Computed values

We ran DFT (r2SCAN) on the Zr-Ag-In compound ZrAgIn$_2$ in P4/mmm and found that its V/N is 20.8 Å3/atom.

We ran PET-OMat-S (machine-learned potential) on rutile-type silica and found that its V/N is 8.1 Å3/atom. Experimentally, it has a volume of 7.75 Å³/atom (diffraction).

We ran DFT-PBEsol on the strontium titanium niobium oxide Sr$_2$TiNbO$_6$ in I4/m and found that its V/N is 12.4 Å3/atom.

When the niobium molybdenum oxide Nb$_2$MoO$_8$ in Cmm2 is calculated with DFT (r2SCAN), the V/N is 14.0 Å3/atom.

We ran hybrid DFT (HSE06) on Ba2GaTaO6 in Fm-3m and found that its V/N is 13.0 Å3/atom.

We ran BEEF-vdW on IrCoRu$_2$Mo$_2$Si$_6$ in Fmm2 and found that its V/N is 15.4 Å3/atom.

When Ti3InN in Pm-3m is calculated with r2SCAN+D3(BJ)-ATM+SOC, the V/N is 14.5 Å3/atom.

When the Zr-Au-Al compound ZrAuAl in Cmcm is calculated with PET-OMat-S (machine-learned potential), the V/N is 18.5 Å3/atom.

When VRhSb in F-43m is calculated with DFT (LDA), the V/N is 17.6 Å3/atom.

We ran DFT (r2SCAN) on the Sc-Ir-Cu compound ScIrCu in Cmcm and found that its V/N is 16.0 Å3/atom.

When the Ta-Nb compound Ta$_3$Nb$_4$ in I4/mmm is calculated with WC, the V/N is 17.7 Å3/atom.

We ran DFT-PBEsol on the Ca-Ti-Pt-Ga compound CaTiPt$_2$Ga in I$\bar{4}$m2 and found that its V/N is 18.8 Å3/atom.

When the calcium magnesium selenide CaMgSe$_2$ in R$\bar{3}$m is calculated with PET-OMat-S+D3(BJ) (machine-learned potential), the V/N is 22.5 Å3/atom.

We ran SCAN+rVV10 on the cadmium indium lead oxide CdIn$_2$PbO$_6$ in R3 and found that its V/N is 13.2 Å3/atom.

When V2Ir3In in P4/mmm is calculated with PET-OMat-S (machine-learned potential), the V/N is 15.0 Å3/atom.

We ran HSE06+D3 on C$_2$SbO$_3$ in C2/m and found that its V/N is 13.7 Å3/atom.

When Ta2NbSi in Ama2 (+0.5% biaxial strain in the (010) plane) is calculated with DFT-PBEsol, the V/N is 16.4 Å3/atom.

When the potassium rubidium fluoride K$_3$RbF$_4$ in Cmmm is calculated with r2SCAN+D4, the V/N is 19.6 Å3/atom.

We ran hybrid DFT (HSE06) on the scandium silver telluride ScAgTe$_2$ in P3m1 and found that its V/N is 29.3 Å3/atom.

We ran PBEsol+D3(BJ) on C$_3$Ge$_2$Si in P3m1 and found that its V/N is 11.3 Å3/atom.

When LuPt3B in P4mm is calculated with r2SCAN+D3(BJ)-ATM, the V/N is 15.4 Å3/atom.

When CaLa2TiO6 in C2/m is calculated with DFT-PBEsol, the V/N is 13.3 Å3/atom.

We ran PET-OMat-S (machine-learned potential) on lithium stannate in Cmmm (+2.4% uniaxial strain along [100]) and found that its V/N is 10.9 Å3/atom.

We ran DFT-PBEsol on Ga$_3$InP$_3$As in Amm2 (-0.5% uniaxial strain along [001]) and found that its V/N is 22.0 Å3/atom.